formula  space group  case  method  theoretical smallest direct gap [eV]  observed
Ga7YP8  P3m1  -  DFT (LDA)  1.003  -
GaAlN2  P4/mmm  -3% uniaxial strain along [001]  HSE06@PBE  2.966  -
BaSrTi2O6  R3m  (0001) in-plane biaxial strain of +2%  r2SCANh  3.492  BaSrTi2O6 (alloy, Pm-3m): smallest direct gap 3.96 eV (film, optical transmittance)
ScAl3N4  P-43m  lattice parameters set to GaAl3N4 values  DFT (PBEsol)  3.676  -